Computed values

Calculations on zinc-blende InP (No. 216) (biaxially strained by +1.2% in the (001) plane) with Vashishta (force field) (remark: without LO-TO splitting) yield a top zone-centre optical mode of 312 1/cm. In the lab, unstrained InP (zinc blende, F-43m) shows a highest zone-centre phonon of 305 cm⁻¹ (single crystal, 300 K, Raman scattering).
With DFT-LDA, we obtain for LuBiSc2O6 (No. 123) (remark: without LO-TO splitting) a top zone-centre optical mode of 823 1/cm.
With DFT-LDA, we obtain for Pb2SeTe (No. 99) ([001] axis strained uniaxially by -1%) (remark: without LO-TO splitting) a top zone-centre optical mode of 108 1/cm.
Calculations on HfCo4Al8 (I4/mmm) with MACE-MPA-0 (machine-learned potential) (remark: without LO-TO splitting) yield a top zone-centre optical mode of 412 1/cm.
Calculations on MgZnO2 (No. 187) ([0001] axis strained uniaxially by -0.8%) with GGA-PBEsol (remark: without LO-TO splitting) yield a top zone-centre optical mode of 500 1/cm.
With GGA-PBE, we obtain for Pb2ZrTiO6 (Cm) (remark: without LO-TO splitting) a top zone-centre optical mode of 689 1/cm.
Calculations on WCrO6 (No. 123) with GGA-PBEsol (remark: without LO-TO splitting) yield a top zone-centre optical mode of 885 1/cm.
Calculations on Sr2TiPbO6 (No. 225) with SevenNet-0 (machine-learned potential) (remark: without LO-TO splitting) yield a top zone-centre optical mode of 772 1/cm.
Calculations on SiGe5 (No. 119) (external pressure of 4.5 GPa) with PET-OMAD-S (machine-learned potential) (remark: without LO-TO splitting) yield a top zone-centre optical mode of 407 1/cm.
Calculations on Nb2Si2Ge3C (No. 42) with PET-OMat-S (machine-learned potential) (remark: without LO-TO splitting) yield a top zone-centre optical mode of 743 1/cm.
With PET-OMat-S (machine-learned potential), we obtain for CeNiPdAl3 (P63/mmc) (remark: without LO-TO splitting) a top zone-centre optical mode of 442 1/cm.
Calculations on GaAl2P2As (Cm) with SevenNet-0 (machine-learned potential) (remark: without LO-TO splitting) yield a top zone-centre optical mode of 396 1/cm.
With GGA-PBE, we obtain for CuBiSCl2 (Cmcm) (-1% uniaxial strain along [010]) (remark: without LO-TO splitting) a top zone-centre optical mode of 310 1/cm.
With GGA-PBE, we obtain for HgCd3S4 (P3m1) (on the lattice of HgZn3S4) (remark: without LO-TO splitting) a top zone-centre optical mode of 371 1/cm.
With PET-OMAD-S (machine-learned potential), we obtain for Ag2Cd (I4/mmm) (+1.5% biaxial strain in the (001) plane, other dimensions held) (remark: without LO-TO splitting) a top zone-centre optical mode of 128 1/cm.
Calculations on spinel MnCr2S4 (Fd-3m) with r²SCAN (remark: not the ground state; without LO-TO splitting) yield a top zone-centre optical mode of 365 1/cm.
With PET-MAD-S 1.6 (machine-learned potential), we obtain for Zn4SeO7 (No. 216) (remark: without LO-TO splitting) a top zone-centre optical mode of 672 1/cm.
With GGA-PBEsol, we obtain for perovskite-type RbNbO3 (No. 38) (remark: without LO-TO splitting) a top zone-centre optical mode of 593 1/cm.